r²SCAN gives BaSb8 (P-1, no. 2) a volume per atom of 37 Å³/atom.
r²SCAN predicts that V2Cr2C3 (C2/m, no. 12) has a volume per atom of 10 Å³/atom.
r²SCAN predicts that sodium tetrafluoroaluminate (NaAlF4) (Cmcm, no. 63) has a volume per atom of 12 Å³/atom. Experimentally, NaAlF4 (Cmcm) has a volume of 11.86 Å³/atom (293 K, diffraction).
r2SCAN+rVV10 gives Tl3ScSe3 (P2_1/m, no. 11) a volume per atom of 29 Å³/atom.
r²SCAN gives Cu2SiTe2Se (Cmc2_1, no. 36) a volume per atom of 24 Å³/atom.
r2SCAN+rVV10 gives downeyite (selenium dioxide) a volume per atom of 14 Å³/atom. Measurements on SeO2 (P42/mbc) find a volume of 14.65 Å³/atom (173 K, diffraction).
r²SCAN predicts that Li8Cd3 (R-3m, no. 166) has a volume per atom of 18 Å³/atom.
r2SCAN+U predicts that BaCu3Sn4O12 (Im-3, no. 204) has a volume per atom of 12 Å³/atom.
r²SCAN predicts that CoBe2 (I4/mmm) has a volume per atom of 8 Å³/atom.
r²SCAN gives Sr2P6O17 (P2_1, no. 4) a volume per atom of 13 Å³/atom. When it is measured, the volume is 12.90 Å³/atom (diffraction).
r²SCAN predicts that Gd2S3-type yttrium oxide has a volume per atom of 13 Å³/atom. In experiments on Y2O3 (Ia-3), the volume is 15.07 Å³/atom (298 K, diffraction).
r2SCAN+rVV10 gives Ba3SbBO3 (P6_3/mmc, no. 194) a volume per atom of 24 Å³/atom.
r²SCAN gives FeGa (R-3m, no. 166) a volume per atom of 13 Å³/atom. In the lab, it shows a volume of 13.33 Å³/atom (diffraction).
r2SCAN+rVV10 predicts that cesium metatitanate (Cs2TiO3) (Cmcm, no. 63) has a volume per atom of 19 Å³/atom.
r²SCAN predicts that Ba5ScO6 (C2/m, no. 12) has a volume per atom of 19 Å³/atom.
r²SCAN gives NbWNi6 (Pmm2, no. 25) a volume per atom of 12 Å³/atom.
r2SCAN+U predicts that Ti3O3N2 (Cmcm, no. 63) has a volume per atom of 12 Å³/atom.
r2SCAN+rVV10 predicts that CrSeCl (Pmmn) has a volume per atom of 21 Å³/atom.
r²SCAN gives Ni6GaAs (P4/mmm, no. 123) a volume per atom of 11 Å³/atom.
HSE06+D3 predicts that NaSbTe2 (R-3m, no. 166) has a volume per atom of 29 Å³/atom.
r²SCAN gives Mn4Co3Ni3Si2 (P-6m2) a volume per atom of 12 Å³/atom.
HSE06 gives AgScW2O8 (C2/m, no. 12) a volume per atom of 12 Å³/atom.
r2SCAN+rVV10 predicts that Ba2SrThTe7 (Imm2, no. 44) has a volume per atom of 37 Å³/atom.
r2SCAN+rVV10 predicts that CsLuZnTe3 (Cmcm, no. 63) has a volume per atom of 35 Å³/atom.